Relaxed structures from a DFT study of InAs (F-43m) with Cl on 3.12% of the As sites (5.6×10²⁰ cm⁻³); periodic array of neutral dopants, at the undoped r2SCAN+rVV10 lattice

They can include metastable forms, forms that only their symmetry keeps from distorting, and reference structures, such as a clean host or a free molecule. Many lattices were held, and may come from another functional.

A doped cell (31 As, 1 Cl and 32 In atoms), relaxed in r2SCAN on the undoped crystal's lattice:
64
Lattice="12.1647 0 0 0 12.1647 0 0 0 12.1647" pbc="T T T"
In 6.091 0 0.008
In 3.045 3.045 0.024
In 9.115 3.042 0.008
In 0 6.091 0.008
In 6.082 6.082 0
In 3.042 9.115 0.008
In 9.123 9.123 0
In 12.161 12.161 0.024
As 1.521 1.521 1.521
As 7.603 1.521 1.521
As 4.565 4.565 1.528
As 10.641 4.565 1.514
As 1.521 7.603 1.521
As 7.603 7.603 1.521
As 4.565 10.641 1.514
As 10.641 10.641 1.528
In 9.115 0 3.033
In 6.091 3.042 3.033
In 12.161 3.045 3.017
In 3.042 6.091 3.033
In 9.123 6.082 3.041
In 0 9.115 3.033
In 6.082 9.123 3.041
In 3.045 12.161 3.017
As 4.573 1.493 4.551
As 10.633 1.548 4.551
As 1.493 4.573 4.551
As 7.596 4.565 4.558
As 4.565 7.596 4.558
As 10.641 7.61 4.558
As 1.548 10.633 4.551
As 7.61 10.641 4.558
In 3.149 3.149 5.974
In 12.057 12.057 5.974
In 9.099 3.045 6.079
In 6.091 6.091 6.082
In 12.161 6.107 6.079
In 3.045 9.099 6.079
In 9.115 9.115 6.082
In 6.107 12.161 6.079
Cl 1.521 1.521 7.603
As 7.603 1.521 7.603
As 4.573 4.573 7.631
As 10.633 4.573 7.575
As 1.521 7.603 7.603
As 7.603 7.603 7.603
As 4.573 10.633 7.575
As 10.633 10.633 7.631
In 6.107 3.045 9.127
In 3.045 6.107 9.127
In 9.115 6.091 9.124
In 6.091 9.115 9.124
In 12.161 9.099 9.127
In 9.099 12.161 9.127
In 12.057 3.149 9.232
In 3.149 12.057 9.232
As 7.61 4.565 10.647
As 4.565 7.61 10.647
As 10.641 7.596 10.647
As 7.596 10.641 10.647
As 4.573 1.548 10.655
As 10.633 1.493 10.655
As 1.548 4.573 10.655
As 1.493 10.633 10.655

A doped cell (31 As, 1 Cl and 32 In atoms), relaxed in r2SCAN on the undoped crystal's lattice:
64
Lattice="12.1647 0 0 0 12.1647 0 0 0 12.1647" pbc="T T T"
In 0.006 0.01 0.024
In 3.036 3.032 0.037
In 9.073 3.046 0.047
In 9.119 9.118 0.005
In 3.047 9.072 0.052
As 1.519 1.519 1.548
As 7.579 1.516 1.548
As 4.576 4.574 1.51
As 10.649 4.558 1.514
As 1.515 7.577 1.548
As 7.6 7.601 1.522
As 10.644 10.645 1.525
As 4.557 10.65 1.516
In 9.131 0.006 3.047
In 9.142 6.089 3.033
In 0.007 9.132 3.045
In 6.089 9.143 3.035
In 3.118 0.062 3.063
In 6.057 3.041 3.066
In 0.062 3.122 3.06
In 3.045 6.059 3.063
As 10.661 1.576 4.55
As 7.613 4.574 4.548
As 4.575 7.612 4.549
As 4.506 1.631 4.618
As 1.626 4.516 4.612
As 10.648 7.612 4.563
As 1.575 10.66 4.552
As 7.607 10.652 4.565
In 6.062 0.065 6.006
In 0.061 6.07 6.003
In 11.997 11.998 5.955
In 9.09 3.036 6.089
In 6.058 6.056 6.081
In 3.036 9.089 6.09
In 9.072 9.076 6.076
In 2.719 2.733 6.401
As 4.511 4.51 7.498
As 10.663 4.575 7.548
As 7.58 1.52 7.604
As 1.521 7.578 7.605
As 7.579 7.575 7.607
As 10.576 10.576 7.614
As 4.577 10.659 7.551
Cl 0.85 0.839 8.283
In 9.103 0.009 9.116
In 6.064 3.117 9.061
In 3.12 6.064 9.064
In 9.132 6.076 9.116
In 0.008 9.1 9.115
In 6.083 9.128 9.117
In 12.004 3.172 9.289
In 3.177 11.985 9.305
As 4.577 1.572 10.632
As 1.577 4.575 10.632
As 7.608 4.558 10.637
As 4.56 7.611 10.638
As 10.644 7.598 10.643
As 7.601 10.645 10.644
As 10.579 1.512 10.71
As 1.505 10.572 10.717
In 6.089 6.089 12.145
In 6.082 0.005 12.163
In 0.005 6.079 12.16

A doped cell (31 As, 1 Cl and 32 In atoms), relaxed in r2SCAN on the undoped crystal's lattice:
64
Lattice="12.1647 0 0 0 12.1647 0 0 0 12.1647" pbc="T T T"
In 3.057 3.016 0.008
In 0.028 6.101 0.019
In 6.065 6.106 0.024
In 9.154 9.124 -0.001
In 9.103 3.059 0.116
As 1.516 1.521 1.521
As 7.526 1.521 1.521
As 4.538 4.573 1.53
As 1.58 7.603 1.521
As 7.627 7.603 1.521
As 4.538 10.633 1.511
As 10.714 10.65 1.471
As 10.714 4.556 1.57
In 9.103 12.147 2.925
In 3.057 0.025 3.033
In 9.154 6.082 3.042
In 0.028 9.105 3.022
In 6.065 9.1 3.017
In 0.094 3.062 3.125
In 6.051 3.062 3.062
In 2.996 5.981 3.142
As 10.544 1.552 4.46
As 7.677 10.576 4.494
As 4.6 1.485 4.567
As 7.608 4.57 4.553
As 4.538 7.593 4.551
As 10.714 7.553 4.568
As 1.539 10.655 4.572
As 1.694 4.316 4.807
In 11.8 11.922 5.84
In 6.152 12.083 6
In 9.081 3.021 6.102
In 0.094 5.999 6.061
In 6.051 6.061 6.062
In 9.103 9.007 6.064
In 3.057 9.115 6.108
In 3.2 2.582 6.542
Cl 0.393 1.521 7.603
As 7.549 1.521 7.603
As 4.6 4.557 7.638
As 10.544 4.664 7.571
As 1.516 7.603 7.603
As 7.526 7.603 7.603
As 10.544 10.542 7.635
As 4.6 10.649 7.568
In 3.2 0.46 8.664
In 9.081 0.02 9.104
In 3.057 6.091 9.098
In 9.103 6.199 9.142
In 6.051 9.145 9.144
In 0.094 9.207 9.145
In 6.152 3.123 9.205
In 11.8 3.284 9.366
As 1.694 10.889 10.399
As 4.6 1.556 10.639
As 1.539 4.551 10.634
As 10.714 7.653 10.638
As 10.544 1.489 10.746
As 7.677 4.629 10.712
As 4.538 7.613 10.655
As 7.608 10.635 10.653
In 2.996 9.224 12.064
In 0.094 12.144 12.081
In 6.051 12.144 12.143
